[r2SCAN+rVV10] cubic SrTiO3 (Pm-3m), +1.6% uniaxial strain along [110]: calculated Eg^dir = 2.558 eV [experiment: unstrained SrTiO3 (Pm-3m): smallest direct gap 3.85 eV (spectroscopic ellipsometry at room temperature)]
[PBE0@PBE] Sn2Si3 (Cm), (001) in-plane biaxial strain of +2% (remark: doubtful: the step to a band edge, which was taken from another method's bands, may not hold here): calculated Eg^dir = 1.230 eV
[HSE06@PBE] Al5InSb6 (Cm): calculated Eg^dir = 1.298 eV
[DFT (PBE)] AgCl (Fm-3m), in the unit cell of AgBr: calculated Eg^dir = 2.589 eV [experiment: unstrained AgCl (Fm-3m): smallest direct gap 5.1 eV (roughly, at an unstated temperature, from the absorption edge)]
[optB88-vdW] Sn3ZnO4 (P4mm): calculated Eg^dir = 1.675 eV
[TPSS] In5BP2As4 (P1) (remark: doubtful: the gap is so narrow that the bands may be crossed or inverted): calculated Eg^dir = 0.135 eV
[GW (G0W0@PBE)] NaCl-type NaBr: calculated Eg^dir = 6.583 eV [experiment: band gap 7.5 eV (rock-salt, approximate)]
[GFN1-xTB (tight binding)] GaB4N5 (R3m): calculated Eg^dir = 0.782 eV
[DFT (LDA)] Ge9Si (R3m), +1% [11-20] uniaxial strain (remark: doubtful: the gap is so narrow that the bands may be crossed or inverted): calculated Eg^dir = 0.096 eV
[hybrid DFT (HSE06)] Ge2SbScTe5 (P3m1), in the unit cell of Ge2SbGaTe5 (remark: doubtful: the step to a band edge, which was taken from another method's bands, may not hold here): calculated Eg^dir = 0.501 eV
[HSE06@PBE] Sr2NCl (R-3m), (0001) in-plane biaxial strain of +1%: calculated Eg^dir = 3.026 eV
[HSE06@PBE] Al4GaInN6 (Cm), (100) biaxial strain, ε∥ = +1.6%, ε⊥ = 0: calculated Eg^dir = 3.546 eV
[hybrid DFT (HSE06)] C3Si (P-4m2), (001) biaxial strain, ε∥ = +2%, ε⊥ = 0: calculated Eg^dir = 2.760 eV
[GLLB-SC] HgPbSe2 (R3m): calculated Eg^dir = 1.345 eV
[HSE06@PBE] MgCl2 (P42/mnm), (001) in-plane biaxial strain of -1%: calculated Eg^dir = 5.987 eV [experiment: unstrained MgCl2 (R-3m): band gap 9.2 eV]
[GW (G0W0@PBE)] Al3P2As (P3m1), in the unit cell of Ga3P2As: calculated Eg^dir = 3.224 eV